First-principles data

Mg6CuIn2 [No. 189] by DFT (r2SCAN) => shear modulus 24.4 GPa, Young's modulus 62.8 GPa, Poisson ratio 0.29, density 3.87 g/cm³, hydrostatic bulk modulus 48.4 GPa, universal anisotropy index 0.38
CrMn6SnN2 [No. 123] by DFT (r2SCAN) => shear modulus 65.4 GPa, Young's modulus 163 GPa, Poisson ratio 0.24, density 6.66 g/cm³, hydrostatic bulk modulus 105 GPa, universal anisotropy index 0.08
CrP4 (chromium tetraphosphide) [No. 12] by DFT (r2SCAN) => shear modulus 78.6 GPa, Young's modulus 187 GPa, Poisson ratio 0.19, density 3.61 g/cm³, hydrostatic bulk modulus 95.0 GPa, universal anisotropy index 1.5 [measured: CrP4 (C2/c): bulk modulus 132.3 GPa (powder, X-ray diffraction in a diamond anvil cell)]
Sr2LaMg [No. 99] by DFT (r2SCAN) => shear modulus 12.1 GPa, Young's modulus 29.7 GPa, Poisson ratio 0.23, density 3.25 g/cm³, hydrostatic bulk modulus 17.9 GPa, universal anisotropy index 0.38
Ca3AlP3 [Pnma] by DFT (r2SCAN) => shear modulus 36.0 GPa, Young's modulus 88.6 GPa, Poisson ratio 0.23, density 2.50 g/cm³, hydrostatic bulk modulus 54.0 GPa, universal anisotropy index 0.17
C4H5O4NS [No. 2] by r2SCAN+rVV10 => shear modulus 6.2 GPa, Young's modulus 16.2 GPa, Poisson ratio 0.30, density 1.87 g/cm³, hydrostatic bulk modulus 13.2 GPa, universal anisotropy index 4.2
Zr6TiIn [P4/mmm] by DFT (r2SCAN) => shear modulus 39.0 GPa, Young's modulus 103 GPa, Poisson ratio 0.32, density 6.63 g/cm³, hydrostatic bulk modulus 96.0 GPa, universal anisotropy index 1.4
TaNbNiP [No. 11] by DFT (r2SCAN) => shear modulus 125 GPa, Young's modulus 318 GPa, Poisson ratio 0.28, density 10.5 g/cm³, hydrostatic bulk modulus 236 GPa, universal anisotropy index 0.27